First-principles data

Crystal; Symmetry; Case; Theory; Mean atomic volume [Å³/atom]; measured
yttrium tantalate; P-4m2, no. 115; -; SevenNet-l3i5 (machine-learned potential); 12; YTaO4 (P2/c): volume 12.21 Å³/atom (diffraction)
SrHfO3; Imma; -3% biaxial strain in the (001) plane; PET-MAD-S 1.6 (machine-learned potential); 13; -
CdZnO2; R3m; -; MACE-MPA-0 (machine-learned potential); 15; -
ScGaAl6N8; C2/m, no. 12; -0.75% (100) biaxial strain; PET-OMat-S (machine-learned potential); 9; -
Ge2Sb2Se5; Cm; -; DFT-PBEsol; 25; -
GeBi2S2Te2; I-4m2; at 6 GPa; MACE-MPA-0 (machine-learned potential); 27; -
titanium dioxide; P3_221, no. 154; uniaxial strain ε = +1.6% along [1-100]; PET-MAD-S 1.6 (machine-learned potential); 20; unstrained TiO2 (P42/mnm): volume 10.41 Å³/atom (diffraction)
gamma-TaNO; -; +0.8% (001) biaxial strain; DFT (r2SCAN); 14; unstrained TaNO (C2/m): volume 13.51 Å³/atom (diffraction)
ZrSi3O8; Cm, no. 8; -; SevenNet-l3i5 (machine-learned potential); 11; -
CdHgSTe; R3m, no. 160; +1.5% (0001) biaxial strain; PET-OMAD-S (machine-learned potential); 30; -
HfV3Si8; Amm2, no. 38; -; DFT-PBEsol; 14; -
ordered W0.5Mo0.5N; Pmm2, no. 25; -1% (010) biaxial strain; DFT (LDA); 10; -